Calculations on WGe (space group P213) (-1.5% uniaxial strain along [111]) with GGA-PBEsol yield a lowest optical phonon at the zone centre (negative if imaginary) of 90.34 cm⁻¹.

With LAK, we obtain for ordered Ga0.25Sc0.25In0.5N (space group Cm) (-2% biaxial strain parallel to (100)) a calculated smallest direct gap of 2.590 eV.

With HSE, we obtain for CaMn2P2 (space group P-3m1) (-1.5% uniaxial strain along [0001]) a largest spin moment on one atom of 4.517 μB. In experiments on CaMn2P2 (P-3m1), the ordered moment is 4.2 μB (for Mn, give or take 0.5, at a low temperature, by neutron diffraction, on a single crystal).

Calculations on Pt2LuLa (space group Amm2) with HSE yield a calculated band gap of 0.00 eV.

Calculations on SnHg3S2Te2 (space group P3m1) (at a pressure of 6 GPa) with r²SCAN yield a volume of 28.6 Å³ per atom.

Calculations on CoTi3 (space group Immm) with CHGNet 0.3.0 (machine-learned potential) yield a volume of 15.2 Å³ per atom.

Calculations on LiLa2CuO2Se2 (space group P-4m2) with DD-PBE0 yield a calculated smallest direct gap of 3.163 eV.

With HSE, we obtain for Ta2BaSe6 (space group P-31m) a volume of 30.3 Å³ per atom.